{"formula": "Hf2ZrSnO8", "sg": "P-42m", "xc": "AM05", "remark": "doubtful: it includes the strain energy of another functional's geometry", "formation enthalpy [eV per atom]": -3.04}
{"formula": "tetragonal lead zirconate", "sg": "P4mm", "case": "-1% biaxial strain in the (001) plane", "xc": "PW91", "electron effective mass [m_0]": 0.33}
{"formula": "antifluorite magnesium stannide", "sg": "Fm-3m", "case": "at 6 GPa", "xc": "PBE+D3(BJ)", "volume per atom [Å³/atom]": 22.6, "lab value": "Mg2Sn (Fm-3m) at ambient pressure: volume 25.80 Å³/atom (diffraction)"}
{"formula": "tetragonal Ba2O6SnTi", "sg": "P4/mmm", "case": "at 3 GPa", "xc": "GGA-PBE", "remark": "doubtful", "hole conductivity effective mass (directional harmonic mean) [m_0]": 1.193}
{"formula": "cubic CInMn3", "sg": "Pm-3m", "xc": "GGA-PBEsol", "ρ [g/cc]": 8.421, "mean nearest-neighbour (NN) spacing [angstrom]": 2.090, "lattice parameter a [angstrom]": 3.860, "mean bond length between the Mn site and its 2 nearest neighbours [angstrom]": 1.930, "lab value": "a = 3.997 Å (room-temperature powder XRD)"}
{"formula": "SnSi3O8", "sg": "Pmm2", "case": "-1% uniaxial strain along [001]", "xc": "GGA-PBE", "lattice parameter a [angstrom]": 6.238, "unit-cell edge length b [angstrom]": 6.250, "unit cell dimension c [angstrom]": 5.626, "ρ [g/cc]": 5.011, "mean nearest-neighbour (NN) spacing [angstrom]": 1.804, "minimum first-shell distance around Si [angstrom]": 1.706}
{"formula": "hcp rhodium", "sg": "P63/mmc", "case": "at 4.5 GPa", "xc": "AM05", "volume per atom [Å³/atom]": 13.2, "lab value": "Rh (Fm-3m) at ambient pressure: volume 13.75 Å³/atom (diffraction)"}
{"formula": "K2BaV4O12", "sg": "I-4", "xc": "PBE+U", "formation enthalpy [eV per atom]": -2.54}
{"formula": "orthorhombic C4GeSi3", "sg": "Pmm2", "xc": "GFN1-xTB (tight binding)", "volume per atom [Å³/atom]": 11.5}
{"formula": "tetragonal NbRu6Ta", "sg": "P4/mmm", "case": "+1.6% biaxial strain in the (001) plane", "xc": "LAK", "density of states within about 0.2 eV of the Fermi energy [states/eV per atom]": 1.044}
{"formula": "TiW3Co8", "sg": "P-4m2", "xc": "PET-OMat-S (machine-learned potential)", "frequency of the lowest Γ-point optical mode (negative values denote imaginary frequencies) [cm^-1]": -66.87}
{"formula": "orthorhombic HfO6Sr2Zr", "sg": "Amm2", "xc": "HSE", "calculated band gap [eV]": 5.17}
{"formula": "monoclinic silica", "sg": "C2", "case": "+1% biaxial strain in the (001) plane", "xc": "GGA-PBE", "volume per atom [Å³/atom]": 17.7, "lab value": "unstrained SiO2 (P3221): volume 12.56 Å³/atom (298 K, diffraction)"}
{"formula": "AsB3O6", "sg": "C2", "xc": "GGA-PBEsol", "Voigt–Reuss–Hill shear modulus [GPa]": 35.27, "Hill-averaged Young's modulus [GPa]": 86.86, "ν (Hill average)": 0.231, "polycrystalline P-wave velocity [km s⁻¹]": 5.716, "polycrystalline shear wave velocity [km s⁻¹]": 3.380, "Debye characteristic temperature from elastic data [K]": 502.2}
{"formula": "FeB-type hafnium monosilicide", "xc": "GGA-PBEsol", "volume per atom [Å³/atom]": 16.7, "lab value": "volume 16.97 Å³/atom (diffraction)"}
{"formula": "orthorhombic AsO6Pb2Ta", "sg": "Amm2", "case": "-2% uniaxial strain along [001]", "xc": "GGA-PBEsol", "volume per atom [Å³/atom]": 14.4}
{"formula": "trigonal Al10TaW", "sg": "P312", "xc": "EAM (force field)", "remark": "without LO-TO splitting", "highest-frequency Γ mode without LO–TO splitting [cm^-1]": 285}
{"formula": "monoclinic Bi2Co3Te2", "sg": "C2/m", "xc": "MACE-MPA-0 (machine-learned potential)", "K0 [GPa]": 32}
{"formula": "cubic aluminum nitride", "sg": "F-43m", "case": "at 3 GPa", "xc": "GGA-PBEsol", "calculated minimum direct energy gap [eV]": 4.252, "lab value": "AlN (F-43m): smallest direct gap 5.93 eV (film, spectroscopic ellipsometry)"}
{"formula": "tetragonal KNaO6Ta2", "sg": "P4/mmm", "xc": "GGA-PBEsol", "formation enthalpy [eV per atom]": -2.69}
{"formula": "monoclinic CSiTaW", "sg": "C2/m", "case": "+2.4% biaxial strain in the (001) plane", "xc": "GGA-PBEsol", "maximum distance from Si to its first-shell neighbors [angstrom]": 2.674, "strain component in the direction normal to (001) [%]": -1.371}
{"formula": "MnP-type nickel monosilicide", "case": "-3% biaxial strain in the (001) plane", "xc": "GGA-PBE", "density of states within about 0.2 eV of the Fermi energy [states/eV per atom]": 0.312, "average in-plane stress (tensile positive) [GPa]": -9.238}
{"formula": "CoNiSn2", "sg": "Pmma", "xc": "SevenNet-0 (machine-learned potential)", "Voigt–Reuss–Hill shear modulus [GPa]": 32.46, "Hill-averaged Young's modulus [GPa]": 89.29, "ν (Hill average)": 0.375, "polycrystalline P-wave velocity [km s⁻¹]": 4.374, "polycrystalline shear wave velocity [km s⁻¹]": 1.955, "Debye characteristic temperature from elastic data [K]": 253.6}
{"formula": "rhombohedral manganese sulfide", "sg": "R-3m", "case": "-2.4% biaxial strain in the (0001) plane", "xc": "SevenNet-0 (machine-learned potential)", "volume per atom [Å³/atom]": 16.3, "lab value": "unstrained MnS (F-43m): volume 21.95 Å³/atom (diffraction)"}
{"formula": "hexagonal GeNb2Sn", "sg": "P-6m2", "xc": "GGA-PBE", "remark": "doubtful: it includes the strain energy of another functional's geometry", "formation enthalpy [eV per atom]": 1.01}
{"formula": "rhombohedral magnesium metasilicate", "sg": "R32", "xc": "MACE-MPA-0 (machine-learned potential)", "formation enthalpy [eV per atom]": -2.75, "lab value": "MgSiO3 (enstatite, Pbca): formation enthalpy -1545.1 kJ/mol (298 K)"}
{"formula": "monoclinic Al3InP4", "sg": "Pm", "case": "at 1 GPa", "xc": "GGA-PBEsol", "hole conductivity effective mass (directional harmonic mean) [m_0]": 0.369}
{"formula": "InAlAsSb", "sg": "Pmm2", "case": "+1.2% biaxial strain in the (001) plane", "xc": "PET-MAD-S 1.6 (machine-learned potential)", "frequency of the lowest Γ-point optical mode (negative values denote imaginary frequencies) [cm^-1]": 59.77}
{"formula": "tetragonal antimony trioxide", "sg": "P42/mcm", "xc": "MACE-MPA-0 (machine-learned potential)", "formation enthalpy [eV per atom]": -1.22, "lab value": "Sb4O6 (senarmontite, Fd-3m): formation enthalpy -1400 kJ/mol (298 K)"}
{"formula": "tetragonal NNbO", "sg": "I41md", "case": "+2% uniaxial strain along [110], other dimensions held", "xc": "HSE06@PBE", "calculated minimum direct energy gap [eV]": 2.807, "lab value": "NNbO (P21/c): band gap 2.1 eV (film)"}
{"formula": "orthorhombic AlO6Pb2Ta", "sg": "Pmm2", "xc": "r²SCAN", "ρ [g/cc]": 9.735, "mean nearest-neighbour (NN) spacing [angstrom]": 2.072, "lattice parameter a [angstrom]": 3.953, "unit-cell edge length b [angstrom]": 7.836, "unit cell dimension c [angstrom]": 3.956, "mean bond length between the Al site and its 6 nearest neighbours [angstrom]": 1.961}
{"formula": "monoclinic La2Pd2SnZn", "sg": "Pc", "case": "-2.4% biaxial strain in the (100) plane", "xc": "GGA-PBEsol", "density of states within about 0.4 eV of the Fermi energy [states/eV per atom]": 0.697, "ΔE vs. the undeformed cell [meV atom⁻¹]": 5.602, "average in-plane stress (tensile positive) [GPa]": -1.768}